Simulation summary

| Crystal | Space group | System | Method | Remark | Result | observed |
|---|---|---|---|---|---|---|
| TiMo | Cmmm, no. 65 | -2.4% uniaxial deformation along [010], cell otherwise fixed | EAM (force field) | doubtful: it relaxed to a cell whose proportions differ from the given one's by over 8% | energy difference ΔE with respect to the unstrained lattice 8.861 meV per atom; axial stress under uniaxial loading (tensile positive) -7.340 GPa | - |
| MgFeF4 | Cmmm, no. 65 | - | DFT-PBEsol | - | B_0 105 GPa | - |
| BaZnNF | P4/nmm, no. 129 | - | DFT-PBE | - | elastic stiffness constant C33 140.9 GPa; elastic stiffness constant C44 13.56 GPa; Poisson's ratio (Voigt–Reuss–Hill average) 0.349; longitudinal wave speed c_L in a polycrystal 4.133 km s⁻¹; transverse acoustic velocity v_T in polycrystalline form 1.988 km s⁻¹; Debye temperature from elastic constants 261.6 K | - |
| GeSiO4 | Cmmm, no. 65 | ε_biax = +2.4% in the (001) plane, all other strains zero | rigid-ion Morse (force field) | - | energy difference ΔE with respect to the unstrained lattice 17.84 meV per atom; average in-plane stress (tensile positive) 12.33 GPa | - |
| LaIr3 | R-3m, no. 166 | - | DFT-r2SCAN | - | atomic volume 19 Å³/atom | - |
| LaRh3 | R-3m, no. 166 | at 9 gigapascals | DFT-PBEsol | - | atomic volume 17 Å³/atom | LaRh3 (R-3m) at ambient pressure: volume = 18.06 Å³/atom (diffraction) |
| ScRuP | P-62m, no. 189 | -1% (0001) biaxial strain | DFT-PBE | - | atomic volume 15 Å³/atom | - |
| RhCo | R-3m, no. 166 | uniaxial strain ε = +2% along [1-100] | PW91 | - | net magnetization 1.1 μ_B/atom | - |
| Cd2SeS | P-4m2, no. 115 | - | SCAN | doubtful: the result may have an error that comes from the set-up or the analysis | lowest optical phonon frequency at Γ (imaginary shown as negative) 95.15 cm^-1 | - |
| Sr3ZrHf2O9 | P4/mmm, no. 123 | -3% (001) biaxial strain | DFT-PBEsol | - | energy difference ΔE with respect to the unstrained lattice 34.81 meV per atom; average in-plane stress (tensile positive) -14.26 GPa | - |
| B2 MgAg | Pm-3m, no. 221 | - | DFT-PBE | - | lattice constant a 3.333 Å; crystal density 5.925 g/cm³; mean distance to the closest neighbouring atom 2.887 Å; shortest Mg–neighbor distance in the first coordination shell 2.887 Å; maximum first-shell bond length around magnesium 2.887 Å | a = 3.311 Å (B2), density = 6.013 g/cm³ (beta', single crystal, 350 K) |
| Si2As2O | I4/mmm, no. 139 | - | DFT-PBE | - | E_f -0.6 eV per atom | - |
| Fe4C | Pm-3m, no. 221 | - | PW91 | doubtful: it includes the strain energy of another functional's geometry | E_f 0.2 eV per atom | - |
| AlN | P63/mmc, no. 194 | uniaxial strain ε = +1.5% along [11-20] | MEAM (force field) | - | atomic volume 9 Å³/atom | unstrained AlN (P63mc): volume = 10.43 Å³/atom (diffraction) |
| InGa3N4 | Cm, no. 8 | ε_biax = +1% in the (100) plane, all other strains zero | DFT-PBE | - | CBM effective mass 0.09 m_e | - |
| tetragonal TlInSe2 | I4/mcm, no. 140 | - | HSE06@PBE | - | calculated direct gap E_g,dir 1.127 eV | smallest direct gap = 1.36 eV (TlSe type, single crystal, forbidden direct transition, extrapolated to zero pressure, optical absorption) |
| wolframite-type ScTaO4 | - | -3% (001) biaxial strain | DFT-PBEsol | - | lattice constant a 4.653 Å; lattice parameter b 5.500 Å; c-axis lattice parameter 5.223 Å; crystal density 7.206 g/cm³; mean distance to the closest neighbouring atom 1.941 Å; shortest Sc–neighbor distance in the first coordination shell 2.047 Å | - |
| CoFe | Pm-3m, no. 221 | - | DFT-PBEsol | - | net magnetization 2.2 μ_B/atom | saturation moment per atom = 2.35 μB (CsCl type (B2), atomically ordered) |
| Al4SbAs3 | P-43m, no. 215 | - | DFT-r2SCAN | without LO-TO splitting | highest Γ-point phonon frequency 393 cm^-1 | - |
| TaNbC2 | P4/mmm, no. 123 | - | DFT-PBEsol | without LO-TO splitting | highest Γ-point phonon frequency 611 cm^-1 | - |
| FeCoMnNi | Pmmm, no. 47 | lattice parameters set to FeCoPtNi values | vdW-DF-cx | - | DOS near E_F (about ±0.2 eV) 1.645 states/eV per atom; mean Fermi speed 2.291 10⁵ m/s; degree of spin polarisation around E_F -17.72 %; maximum atom-resolved spin moment 2.878 Bohr magnetons | - |
| ScYAlN3 | P3m1, no. 156 | - | DFT-PBE | - | lowest optical phonon frequency at Γ (imaginary shown as negative) 139.4 cm^-1; average ε_∞ 9.348; direction-averaged n(0) 3.058 | - |
| WMo3S5Se3 | Pm | +6.75% shear strain between [010] and [001] | PET-OMat-S+D3(BJ) (machine-learned potential) | - | energy difference ΔE with respect to the unstrained lattice 3.458 meV per atom; τ 0.719 GPa | - |
| Sn4P3 | R-3m, no. 166 | uniaxial strain ε = +0.75% along [11-20] | DFT-PBE | - | DOS near E_F (about ±0.2 eV) 0.319 states/eV per atom; energy difference ΔE with respect to the unstrained lattice 0.339 meV per atom; axial stress under uniaxial loading (tensile positive) 0.596 GPa | - |
| TiTaRu2 | P4/mmm, no. 123 | - | DFT-PBEsol | doubtful: the average over energy may be far from the value at the Fermi level itself, and can even change the other way | DOS near E_F (about ±0.2 eV) 0.777 states/eV per atom | - |
| HfTiN2 | P4/mmm, no. 123 | +2% (001) biaxial strain | LAK | - | atomic volume 11 Å³/atom | - |
| Ti3CoSi8 | Pm-3m, no. 221 | - | SevenNet-l3i5 (machine-learned potential) | without LO-TO splitting | highest Γ-point phonon frequency 375 cm^-1 | - |
| stishovite (SiO2) | - | - | SevenNet-l3i5+D3(BJ) (machine-learned potential) | - | energy relative to the P41212 phase 80.96 meV per atom | - |
| AlAg | Cmmm, no. 65 | - | r²SCAN+rVV10 | - | DOS near E_F (about ±0.2 eV) 0.243 states/eV per atom; mean Fermi speed 10.62 10⁵ m/s | - |
| VSe2 | - | two-dimensional crystal, uniaxial strain ε_xx = -1.5%, x ∥ shortest lattice vector | DFT-PBEsol | - | work function 5.1 eV | - |
| Sr2NbTiO6 | P4/mmm, no. 123 | -0.5% (001) biaxial strain | PW91 | - | DOS near E_F (about ±0.2 eV) 0.210 states/eV per atom | - |
| Ta3VO10 | Pm, no. 6 | at 15 gigapascals | optB88-vdW+U | - | m_h* (harmonic average over directions) 2.207 m_e | - |